Calculated properties

Crystal  Space group  Case  Functional  Atomic volume [Å^3/atom]  measured
Cu2CdSiSe4  Ama2  -  MACE-MPA-0 (machine-learned potential)  24  -
In2GaAlN4  Amm2  -  GFN1-xTB (tight binding)  15  -
Cr2B  Fddd  +1.5% uniaxial strain along [100]  DFT-PBEsol  9  unstrained Cr2B (I4/mcm): volume = 9.67 Å³/atom (diffraction)
Au8Fe3  C2/m  -  EAM (force field)  15  -
Mg2GaAl2  P2/m  -  PET-MAD-S 1.6 (machine-learned potential)  18  -
Al6Cu2NiPt  P3m1  (0001) plane strained biaxially by -0.5%  DFT-r2SCAN  15  -
Au4Pt2Ca  I4/mmm  -  PET-OMat-S (machine-learned potential)  19  -
TiSnS2Se2  C2/m  -  vdW-DF3-opt2  22  -
NiNa3O2  P4_2/mnm  non-spin-polarized  DFT-PBEsol  15  -
Al3Cu3Ru  R3m  [11-20] axis strained uniaxially by -1%  PET-MAD-S 1.6 (machine-learned potential)  13  -
C6H4F4Br2P2  P-1  at 4.5 GPa  DFT (LDA)  12  -
C6H3Cl3  C2/c  -  rVV10  14  -
ZnTi2O4  Cmcm  -  GFN1-xTB (tight binding)  11  -
Zn3S2Te  P63mc  -  SevenNet-l3i5 (machine-learned potential)  23  -
Co2NiAl5  I4mm  -2.4% uniaxial strain along [100]  DFT-r2SCAN  12  -
CuYO3  R-3c  -  DFT-HSE06  11  -
Bi2MgO6  P-42_1m  -  DFT-PBEsol  13  -
PbSr3H2  Cmcm  -  DFT-r2SCAN  27  -
Fe5ZrSc4  P4/mmm  at 6 GPa  PET-OMat-S (machine-learned potential)  15  -
In4S3Se2Te  Cm  -  rev-vdW-DF2  25  -
ordered BiTeI0.5Cl0.5  P3m1  -  PET-MAD-S 1.6+D3(BJ) (machine-learned potential)  35  -
CoMgK2H6  P-3m1  at 5 GPa  DFT-r2SCAN  12  -
CdO  Fm-3m  +2% biaxial strain in the (110) plane  PET-MAD-S 1.6 (machine-learned potential)  13  unstrained CdO (Fm-3m): volume = 12.94 Å³/atom (diffraction)
SnNb15  Pm-3m  -  DFT-PBEsol  18  -
Sn6AgPd  R-3  -  DFT-PBEsol  24  -
In3PdRh2Y3  P-62m  -  DFT-r2SCAN  21  -
CdBeSe2  I-42d  -  DFT (LDA)  21  -
ReMoW2Se8  Imm2  -  r2SCAN+D3(BJ)  20  -
Sn  R-3m  -  optB86b-vdW  27  Sn (I41/amd): volume = 27.06 Å³/atom (298 K, diffraction)
Pt3V  P6_3/mmc  -  DFT-r2SCAN  15  Pt3V (Pm-3m): volume = 14.49 Å³/atom (diffraction)
Sr3Ge2O7  I4/mmm  [110] axis strained uniaxially by +1.5%  MACE-MPA-0 (machine-learned potential)  13  -
HgSnPb3Se5  R3m  -  OFR2  27  -